Mo$_6$TaV [P4/mmm, #123], scandium substitutional on tantalum, 1 in 4 by DFT-r2SCAN -> lattice constant a 4.451 Å, cell length c 6.304 Å, average distance from the impurity site to the 8 nearest atoms 2.772 Å, relative change in volume per atom 0.275 %
AlCo$_2$Mn [Fm$\bar{3}$m, #225] by DFT-PBEsol -> lattice constant a 5.625 Å, crystallographic density D$_x$ 7.457 g/cc, nearest-neighbor distance averaged over all atoms 2.436 Å, minimum atomic pair distance r$_{min}$ 2.436 Å [experiment: a = 5.765 Å (polycrystal, 295 K, X-ray diffraction)]
B$_2$Rh$_5$Sc$_2$Zn [P4/mbm, #127], selenium substitutional on boron, 1 in 8 by WC (remark: doubtful: it includes the strain energy of another functional's geometry) -> substitutional energy 2.29 eV
CdCrIO$_6$ [P312, #149], neutral native chromium interstitial, 27-atom cell, from the pure elements by DFT-r2SCAN (remark: not the ground state; doubtful) -> formation energy E$_f$ -1.36 eV
α-OPb [P4/nmm, #129] by DD-RSH-CAM -> calculated widest DOS gap near the Fermi level E$_F$ 2.167 eV, calculated occupied-unoccupied gap 2.167 eV [experiment: band gap = 1.92 eV (α-OPb litharge, tetragonal)]
AgS$_2$Y [C2/m, #12] by DFT-PBEsol -> isotropic aggregate V$_S$ 2.159 km/s, elastic Debye temperature θ$_D$ 256.1 K
F$_6$InPt [C2/m, #12], zinc substitutional on indium, 1 in 4 by HSE06+D3(BJ) (remark: doubtful: the cell isn't fully relaxed) -> density of electronic states g(E) within roughly 0.4 eV on either side of the Fermi level 0.171 states/eV per atom
GaIn$_2$Pt$_4$Zn [Fmm2, #42] by r2SCAN+D3(BJ) -> density of electronic states g(E) within roughly 0.4 eV on either side of the Fermi level 0.372 states/eV per atom
Pt2AgCu4 [R3m], (11-20) surface, 6.7 Å film by DFT-r2SCAN -> surface energy 1.74 J/m^2
C$_3$Si$_{11}$ [Cm, #8], neutral silicon-site vacancy (site 6 of 11), 42-atom cell, C-rich by DFT-HSE06 (remark: doubtful: it includes the strain energy of another functional's geometry) -> formation energy E$_f$ 1.83 eV
GaLiS$_4$Zn$_2$ [I$\bar{4}$2m, #121], aluminum substitutional on zinc, 1 in 8 by SCAN+rVV10 -> calculated widest DOS gap near the Fermi level E$_F$ 2.956 eV, calculated occupied-unoccupied gap 0.000 eV
Ag$_6$Au$_7$ [R$\bar{3}$m, #166], (10$\bar{1}$1) facet, 9.3 Å film by DFT-r2SCAN -> nearest-neighbor distance averaged over all atoms 2.773 Å, geometric slab thickness excluding atomic radii 8.435 Å, minimum atomic pair distance r$_{min}$ 2.694 Å
ordered Ba$_{0.25}$Sr$_{0.25}$Ca$_{0.5}$ZnSn [C2/m, #12] by vdW-DF3-opt1 -> average volume per atom 25.8 Å³ per atom
Al$_2$IrTi [I$\bar{4}$m2, #119], (100) facet, 7.8 Å film by DFT-HSE06 -> density of electronic states g(E) within roughly 0.2 eV on either side of the Fermi level 0.312 states/eV per atom
IrMgZn$_2$ [I4/mmm, #139], (100) facet, 5.7 Å film by DFT-HSE06 -> calculated band gap 0.00 eV
CaHfPd6 [P4/mmm] by optB88-vdW -> density of electronic states g(E) within roughly 0.4 eV on either side of the Fermi level 0.580 states/eV per atom